Computed values

## In2STe(10-14) surface (#156)
r2SCAN+rVV10 results
remark: perhaps lowered by a distortion
surface energy: 0.19 J/m^2

## Cd2FeSbO6 (P21/c), (111) surface
DFT (r2SCAN) results
surface energy: 1.19 J/m^2

## Cs8KAu4 intermetallic (#87)
DFT (r2SCAN) results
calculated band gap: 0.00 eV

## CaBi2 intermetallic (#63)
DFT (PBEsol) results
cell volume per atom: 29.8 Å³ per atom
lab value: volume = 30.82 Å³/atom (diffraction)

## MgCdZn2Se4 (I-4)
r2SCAN+rVV10 results
calculated band gap: 1.95 eV

## Zn2GeSiP4 (I-4), temperature: 500
DFT (r2SCAN) results
maximum directional lattice thermal conductivity at 500 K from the Boltzmann transport equation with r2SCAN: 16.96 W/m-K
average lattice thermal conductivity κL at 500 K without isotope scattering (Boltzmann transport equation, r2SCAN): 17.12 W/m-K
Γ_4ph/Γ_total of heat-carrying phonons at 500 K (r2SCAN, BTE): 10.5 %
Λ50 at 500 K (phonon BTE, r2SCAN): 321.7 nm
κ_lat along the a axis at 500 K from the phonon Boltzmann equation in r2SCAN: 16.96 W/m-K
b-axis lattice thermal conductivity at 500 K from the Boltzmann transport equation with r2SCAN: 16.96 W/m-K

## Li2SiO3 (Cmc21)
G₀W₀@r2SCAN results
calculated lowest direct G₀W₀ quasiparticle gap including SOC: 9.33 eV
calculated G₀W₀+SOC gap difference Eg(direct) − Eg(fundamental): 0.35 eV

## strontium platinum silicide (SrPtSi) (#198), (520) face
DFT (r2SCAN) results
surface energy: 1.20 J/m^2